ScGe₂SbTe₅ [P3m1] | rev-vdW-DF2 | computed Eg^dir 0.386 eV
BaBPF10 [P-62m] | PBE0@PBE | computed band gap 10.50 eV
Pb₂TeS [R3̄m] | DFT (PBE) | elastic constant C33 65.39 GPa | elastic constant C44 39.25 GPa | Poisson's ratio (Voigt–Reuss–Hill average) 0.258 | vL (polycrystal) 3.215 km s⁻¹ | transverse acoustic velocity vT in polycrystalline form 1.837 km s⁻¹ | elastic Debye temperature θD 193.4 K
orthorhombic MgSiN2 [Pna21], +2.4% biaxial strain in the (010) plane | DFT (PBEsol) | unit-cell parameter a 5.403 angstrom | b-axis lattice constant 6.349 angstrom | lattice parameter c 5.114 angstrom | D_calc 3.045 g cm⁻³ | mean nearest-neighbour (NN) spacing 1.837 angstrom | shortest Si–X distance (X in the first shell) 1.746 angstrom [expt.: MgSiN2 (Pna21): a = 5.282, b = 6.459, c = 4.986 Å (293 K, powder XRD, on the paper's own axes); unstrained MgSiN2 (Pna21): density = 3140 kg/m³ (ceramic, 300 K)]